Crystal & Space group & System & Theory & Remark & Result & experiment \\
\hline
SeTeZn$_{2}$ & P3m1 & (11$\bar{2}$0) plane strained biaxially by -1.5% & HSE & - & calculated band gap 1.25 eV & unstrained ZnSe0.5Te0.5 (alloy, F-43m): band gap 2.12 eV \\
Mn$_{3}$NRh & Pm$\bar{3}$m & (001) plane strained biaxially by +3.6% & GGA-PBE & doubtful & density of states within about 0.2 eV of the Fermi level 1.522 states/eV per atom; energy relative to the unstrained cell 48.00 meV/atom; mean in-plane stress, positive in tension 18.56 GPa & - \\
SnO & Pmn21 & +5.4% shear strain between [001] and [100] & rev-vdW-DF2 & - & energy relative to the unstrained cell 3.987 meV/atom; shear stress 1.158 GPa & - \\
Al$_{3}$As$_{2}$Sb & P3m1 & - & MACE-MPA-0 (machine-learned potential) & - & lowest optical phonon at the zone centre (negative if imaginary) 55.24 cm⁻¹ & - \\
zinc blende ZnS & - & +0.75% [111] uniaxial strain & MS2 & - & energy relative to the unstrained cell 0.355 meV/atom; uniaxial stress, positive in tension 0.891 GPa & - \\
Al$_{2}$As$_{4}$BGa & P3m1 & - & SevenNet-0 (machine-learned potential) & - & energy of formation -0.19 eV per atom & - \\
LaLuMgSe$_{4}$ & I4mm & - & vdW-DF-C09 & - & hole mass (harmonic mean over directions) 0.602 m_e & - \\
A15 Mo3Ga & Pm-3n & +1.5% uniaxial strain along [001] & PET-OMat-S (machine-learned potential) & - & energy relative to the unstrained cell 3.306 meV/atom; uniaxial stress, positive in tension 4.339 GPa & - \\
LiO$_{3}$Zn$_{2}$ & C2/c & using the LiMn$_{2}$O$_{3}$ cell parameters & GGA-PBEsol & doubtful & density of states within about 0.4 eV of the Fermi level 0.499 states/eV per atom & - \\
HfTiO4 & Cm & - & PW91 & doubtful: it includes the strain energy of another functional's geometry & energy of formation -3.25 eV per atom & HfTiO4 (orthorhombic alpha-PbO2 type, disordered, Pbcn): formation enthalpy -3.513 eV/atom (powder, 298 K, oxide-melt solution calorimetry with tabulated oxide enthalpies) \\
InGaAsBi & Pmm2 & - & LDA & doubtful & density of states within about 0.2 eV of the Fermi level 0.110 states/eV per atom & - \\
Au4InBi & P-6m2 & at 8 GPa & GGA-PBE & - & lattice constant a 4.875 Å; lattice constant c 5.766 Å; density 15.55 g/cm³; mean distance to the nearest neighbour 2.815 Å; mean distance from the Au site to its first shell of neighbours 3.076 Å & - \\
SnPb2SeTe2 & P-3m1 & - & PET-OMat-S (machine-learned potential) & - & energy of formation -0.42 eV per atom & - \\
PbBrI & - & sheet & GGA-PBEsol & doubtful & ionization potential 6.74 eV & - \\
CHfSiTa & R3m & - & SCAN & doubtful: it includes the strain energy of another functional's geometry & energy of formation -0.54 eV per atom & - \\
ClInLiP & R3m & - & LDA & - & calculated band gap 0.94 eV & - \\